Ca4BiTe2I (space group I4/mmm) by r2SCAN+rVV10 shifted to the HSE06 gap → calculated absorption onset relative to the band gap 0.19 eV, direct optical absorption onset E_onset at 10 μm⁻¹ 2.55 eV, α_dir(589 nm) 3.3 per μm, η_max of an ideal 0.5 μm thick solar cell (direct transitions only) 22.4 %
Sc-Co-Pt compound Sc3CoPt2 (space group Cmmm) by DFT (r2SCAN) → Sc 3d projected DOS at the Fermi level (states/eV per Sc atom) 0.39, Co 3d projected DOS at the Fermi level (states/eV per Co atom) 0.14, Pt 5d projected DOS at the Fermi level (states/eV per Pt atom) 0.16
Ni-In-Ga compound NiInGa (space group F-43m) by DFT (r2SCAN) → imaginary dielectric function ε2 (interband only) at 3 eV 16, imaginary dielectric function ε2 (interband only) at 5 eV 6.3
iridium sulfide (IrS2) (space group Pnma) by DFT (r2SCAN) → r2SCAN-calculated gap in the absence of spin-orbit effects 0.63 eV [expt.: band gap 0.9 eV (powder, 300 K, optical absorption)]
Ni-Cu compound NiCu (space group Pmma) by DFT (r2SCAN) → single-crystal elastic constant C11 335 GPa, single-crystal elastic constant C12 121 GPa, single-crystal elastic constant C13 114 GPa, single-crystal elastic constant C22 279 GPa, single-crystal elastic constant C23 158 GPa, single-crystal elastic constant C33 287 GPa
AgIn (space group P21/m) by DFT (r2SCAN) → product of resistivity and electron mean free path along the least favourable axis 14.2 ×10⁻¹⁶ Ω m²
CaI2·6H2O (space group P321) by r2SCAN+rVV10 shifted to the HSE06 gap → refractive index n (λ → ∞) 1.70, clamped-ion dielectric permittivity ε(∞) 2.90, RI at 589 nm 1.73, birefringence in the long-wavelength limit 0.054, 589 nm birefringence 0.055, νd 33
rubidium cerium plutonium telluride (Rb3Ce2PuTe6) (space group C2/m) by r2SCAN+rVV10 → formation enthalpy -1.59 eV/atom
Sm-Ag-Pb compound SmAgPb (space group P63mc) by DFT (r2SCAN) → single-crystal elastic constant C11 128 GPa, single-crystal elastic constant C12 64.1 GPa, single-crystal elastic constant C13 37.2 GPa, single-crystal elastic constant C33 103 GPa, single-crystal elastic constant C44 45.7 GPa
CuPtSbSe3 (space group P212121) by DFT (r2SCAN) → bulk modulus B 50.0 GPa
strontium neptunium titanium oxide (Sr2NpTiO6) (space group C2/m) by DFT (r2SCAN) → V/N 13.9 Å³/atom
Ba-Rh-Ag compound Ba8Rh3Ag (space group R-3m) by r2SCAN+rVV10 → Ba 5p electron count per atom (filled states) 6.0, centroid of the occupied Ba 5p PDOS (EF = 0) -13.85 eV, Rh 4d electron count per atom (filled states) 9.1, centroid of the occupied Rh 4d PDOS (EF = 0) -1.55 eV, Ag 4d electron count per atom (filled states) 9.9, centroid of the occupied Ag 4d PDOS (EF = 0) -5.20 eV
LaRh2Zn2B (space group P4/mmm) by DFT (r2SCAN) → average interband dielectric loss factor ε″ over the 800–2500 nm band 33
Ca-Pb compound CaPb (space group P4/mmm) by DFT (r2SCAN) → formation enthalpy -0.66 eV/atom [expt.: formation enthalpy -119.66 kJ/mol (298 K)]
Cr-Ni-Rh compound Cr3Ni6Rh2 (space group P-1) by DFT (r2SCAN) → Cr 3d projected DOS at the Fermi level (states/eV per Cr atom) 0.91, Ni 3d projected DOS at the Fermi level (states/eV per Ni atom) 1.02, Rh 4d projected DOS at the Fermi level (states/eV per Rh atom) 0.89
LaCuZnFeO6 (space group Pc) by r2SCAN+U → shortest Fe–O distance 1.80 Å, shortest Cu–O distance 1.83 Å, shortest Zn–O distance 1.99 Å, shortest La–O distance 2.30 Å
MnO8Sb2V (space group Cmmm) by r2SCAN+U → total magnetic moment per atom 0.00 Bohr magnetons per atom
CaMn2Cm2Ti2O12 (space group P1) by r2SCAN+U → E_hull 60 meV per atom, density ρ 7.14 g cm⁻³, net magnetic moment 0.00 μB per formula unit, heat of formation with spin-orbit effects included -2.956 eV/atom
Tl2MnBr2Cl2 (space group C2/m) by r2SCAN+U+rVV10 → energy separation to the next valence band of the same spin 0.26 eV
C8H6IN3 (space group Pna21) by r2SCAN+rVV10 → shortest C–H distance 1.08 Å, shortest C–N distance 1.33 Å, shortest N–N bond length 1.33 Å, shortest C–C bond length 1.39 Å, shortest C–I distance 2.06 Å
Ca2Pd2Zn15 (space group R-3m) by DFT (r2SCAN) → V/N 15.8 Å³/atom
K2Pd(SO4)2 (space group P-1) by DFT (r2SCAN) → r2SCAN-calculated gap in the absence of spin-orbit effects 2.08 eV
Li2HPO3·H2O (space group P21/c) by r2SCAN+rVV10 → B/G 1.75, longitudinal elastic wave velocity (vl) 5.55 km/s, transverse acoustic velocity 3.16 km/s, average sound velocity 3.51 km/s, θD 497 K, theoretical minimum κL 1.5 W/(m K)
AlO6PbSb (space group P-31c) by DFT (r2SCAN) → effective mass of holes in the a–b plane 17 mₑ, hole effective mass along the c axis 2.5 mₑ